Simulation summary

## B2In2NSb3 in P3m1
PET-OMAD-S (machine-learned potential) results
remark: without LO-TO splitting
highest phonon wavenumber at q = 0 (without LO–TO splitting): 585 cm⁻¹

## ordered AuBr1.5Cl0.5 in Pm
r²SCAN+D3(BJ) results
remark: without LO-TO splitting
highest phonon wavenumber at q = 0 (without LO–TO splitting): 235 cm⁻¹

## BaLaAuO4 in I4mm, on the lattice of BaLaCuO4
GGA-PBEsol results
remark: without LO-TO splitting
highest phonon wavenumber at q = 0 (without LO–TO splitting): 832 cm⁻¹

## Au3KNa2PSb in R3m, +1.6% biaxial strain in the (0001) plane, other dimensions held
PET-OMat-S (machine-learned potential) results
remark: without LO-TO splitting
highest phonon wavenumber at q = 0 (without LO–TO splitting): 315 cm⁻¹

## AlN3Sc2 in I4/mmm, +1.5% uniaxial strain along [001]
PET-MAD-S 1.6 (machine-learned potential) results
remark: without LO-TO splitting
highest phonon wavenumber at q = 0 (without LO–TO splitting): 707 cm⁻¹

## Ag2ZrCl6 in R-3
HSE06+D3(BJ) results
remark: without LO-TO splitting
highest phonon wavenumber at q = 0 (without LO–TO splitting): 334 cm⁻¹

## ordered AlP0.5Sb0.5 in P3m1, +3% biaxial strain in the (0001) plane, other dimensions held
GGA-PBEsol results
remark: without LO-TO splitting
highest phonon wavenumber at q = 0 (without LO–TO splitting): 391 cm⁻¹

## Rb2ZnF6 in Fm-3m, on the lattice of Rb2HgF6
r²SCAN results
remark: without LO-TO splitting
highest phonon wavenumber at q = 0 (without LO–TO splitting): 494 cm⁻¹

## In4LaY in F-43m
HSE results
remark: without LO-TO splitting
highest phonon wavenumber at q = 0 (without LO–TO splitting): 202 cm⁻¹

## PbSe3TeZn3 in P3m1
GGA-PBEsol results
remark: without LO-TO splitting
highest phonon wavenumber at q = 0 (without LO–TO splitting): 212 cm⁻¹

## AlCo2Ta in Fm-3m, -0.75% uniaxial strain along [110]
r²SCAN results
remark: without LO-TO splitting
highest phonon wavenumber at q = 0 (without LO–TO splitting): 333 cm⁻¹

## Br2FLa in P63/mmc, -1.5% uniaxial strain along [11-20]
PET-MAD-S 1.6+D3(BJ) (machine-learned potential) results
remark: without LO-TO splitting
highest phonon wavenumber at q = 0 (without LO–TO splitting): 313 cm⁻¹

## Cs2KRbAu4Se4 in Imm2
GGA-PBEsol results
remark: without LO-TO splitting
highest phonon wavenumber at q = 0 (without LO–TO splitting): 235 cm⁻¹

## antifluorite Mg2Si
r²SCAN results
remark: without LO-TO splitting
highest phonon wavenumber at q = 0 (without LO–TO splitting): 286 cm⁻¹
lab value: highest zone-centre phonon 267 cm⁻¹ (at 300 K)

## PSiSr in P4/nmm
HSE results
remark: without LO-TO splitting
highest phonon wavenumber at q = 0 (without LO–TO splitting): 544 cm⁻¹

## K2NaInF6 in I4/m, on the lattice of Rb2NaInF6
revPBE0 results
remark: without LO-TO splitting
highest phonon wavenumber at q = 0 (without LO–TO splitting): 477 cm⁻¹

## CNTaW in P-6m2
SevenNet-0 (machine-learned potential) results
remark: without LO-TO splitting
highest phonon wavenumber at q = 0 (without LO–TO splitting): 604 cm⁻¹

## AuCaCuLa in F-43m
PET-OMAD-S (machine-learned potential) results
remark: without LO-TO splitting
highest phonon wavenumber at q = 0 (without LO–TO splitting): 170 cm⁻¹

## Fe3Ga in Immm, +1% uniaxial strain along [010]
HSE results
remark: without LO-TO splitting
highest phonon wavenumber at q = 0 (without LO–TO splitting): 268 cm⁻¹

## Hg3Zn2Te5 in I-4m2, -2.4% uniaxial strain along [001]
GGA-PBEsol results
remark: without LO-TO splitting
highest phonon wavenumber at q = 0 (without LO–TO splitting): 177 cm⁻¹

## As2B3Sb in Imm2
GGA-PBEsol results
remark: without LO-TO splitting
highest phonon wavenumber at q = 0 (without LO–TO splitting): 684 cm⁻¹

## TiRh7 in Fm-3m, +3% biaxial strain in the (001) plane
GFN1-xTB (tight binding) results
remark: without LO-TO splitting
highest phonon wavenumber at q = 0 (without LO–TO splitting): 210 cm⁻¹

## In3Al2As2P3 in Imm2
r²SCAN results
remark: without LO-TO splitting
highest phonon wavenumber at q = 0 (without LO–TO splitting): 416 cm⁻¹

## Pt2ScSi2 in I4/mmm
HISS results
remark: without LO-TO splitting
highest phonon wavenumber at q = 0 (without LO–TO splitting): 576 cm⁻¹

## As2Cd in I4122, -1.6% uniaxial strain along [001]
HSE results
remark: without LO-TO splitting
highest phonon wavenumber at q = 0 (without LO–TO splitting): 266 cm⁻¹

## ordered Al0.25In0.75S in Pm-3m
GGA-PBEsol results
remark: without LO-TO splitting
highest phonon wavenumber at q = 0 (without LO–TO splitting): 243 cm⁻¹

## MgSe2Te3Zn4 in R3m, +1% uniaxial strain along [1-100]
HSE results
remark: without LO-TO splitting
highest phonon wavenumber at q = 0 (without LO–TO splitting): 300 cm⁻¹

## Se4Sn3Zn in Amm2, on the lattice of Cd3ZnSe4
GGA-PBEsol results
remark: without LO-TO splitting
highest phonon wavenumber at q = 0 (without LO–TO splitting): 220 cm⁻¹

## Co5Pt in Cmmm
GGA-PBEsol results
remark: without LO-TO splitting
highest phonon wavenumber at q = 0 (without LO–TO splitting): 276 cm⁻¹

## zircon-type ScVO4 in I41/amd
HISS results
remark: without LO-TO splitting
highest phonon wavenumber at q = 0 (without LO–TO splitting): 996 cm⁻¹
lab value: highest zone-centre phonon 914.2 cm⁻¹ (powder, Raman)

## Be2Cd3HgTe6 in P3m1
SevenNet-0+D3(BJ) (machine-learned potential) results
remark: without LO-TO splitting
highest phonon wavenumber at q = 0 (without LO–TO splitting): 439 cm⁻¹

## GePb4Se3Te2 in R3m, on the lattice of Pb4SnSe3Te2
PET-OMat-S (machine-learned potential) results
remark: without LO-TO splitting
highest phonon wavenumber at q = 0 (without LO–TO splitting): 145 cm⁻¹